[r2SCAN] ZrTi₄O₁₀ (P3̄m1, no. 164) (remark: doubtful: it includes the strain energy of another functional's geometry): ΔHf = -3.20 eV/atom
[LDA] MnAu (Pm3̄m, no. 221) (remark: doubtful: the cell's symmetry or starting geometry may have kept it from a lower structure): average DOS within approximately ±0.4 eV of the Fermi level = 0.639 states/eV per atom, max. atomic spin moment ms = 3.651 μB [experiment: MnAu (CsCl type, tetragonally distorted at room temperature, P4/mmm): ordered moment 4.6 μB (for Mn, extrapolated to 0 K)]
[EV93] In5P2As3 (I-4m2): theoretical direct gap Eg,dir = 0.572 eV [experiment: In5P2As3 (alloy, F-43m): band gap 0.79 eV (film, 77 K, photoluminescence)]
[evGW0@r2SCAN] InGaAlSb₃ (Cm, no. 8), +1.5% uniaxial deformation along [001]: theoretical direct gap Eg,dir = 1.123 eV
[PBEsol] NiMoSb2 (P63/mmc): volume per atom = 18.3 Å³ per atom
[HSE06] LaCuGe (P-6m2): lowest optical-branch frequency at the BZ center (negative for an imaginary mode) = 99.88 1/cm
[HSE06] Mn₆S₄SeTe (Cm, no. 8) (remark: not the ground state): unit-cell edge length a = 21.47 Å, lattice parameter b = 4.135 Å, c lattice constant = 7.152 Å, ρ_calc = 3.683 g/cm³, average nearest-neighbor distance ⟨dNN⟩ = 2.490 Å, interaxial angle β in the conventional cell = 109.3 degrees
[optPBE-vdW] RbPdF6 (R-3m): volume per atom = 16.2 Å³ per atom
[PET-OMAD-S (machine-learned potential)] In5GaSb5As (P3m1): second-order elastic constant C44 = 19.45 GPa, νH = 0.289, Vickers hardness (empirical model) = 3.322 GPa, polycrystalline longitudinal sound velocity = 3.620 km s⁻¹, polycrystalline shear wave velocity = 1.973 km s⁻¹, θD from elastic constants = 205.3 K
[PBEsol+SOC] FeMnS₃ (P2₁/m, no. 11): average DOS within approximately ±0.2 eV of the Fermi level = 0.714 states/eV per atom, max. atomic spin moment ms = 2.240 μB, maximum absolute site-resolved orbital moment m_orb = 0.020 μB
[PBEsol] La2Ni2SnSiAs2 (P4mm): volume per atom = 20.8 Å³ per atom
[PBEsol] LiTaS₃ (Pnma, no. 62), +1% isotropic strain within the (010) plane: theoretical electronic band gap = 0.39 eV